- FeHf2Ti3 (No. 166): DFT-PBEsol V/N 16.6 Å3/atom
- Cs2F2I4Mn (No. 139): MACE-MPA-0 (machine-learned potential) V/N 40.5 Å3/atom
- C20H28Br2O4 (No. 14), 2 GPa: rVV10 V/N 8.4 Å3/atom; vs observed: C20H28Br2O4 (P21/c) at ambient pressure: volume 9.72 Å³/atom (100 K, diffraction)
- Al3CoW4 (No. 8): hybrid DFT (HSE06) V/N 14.9 Å3/atom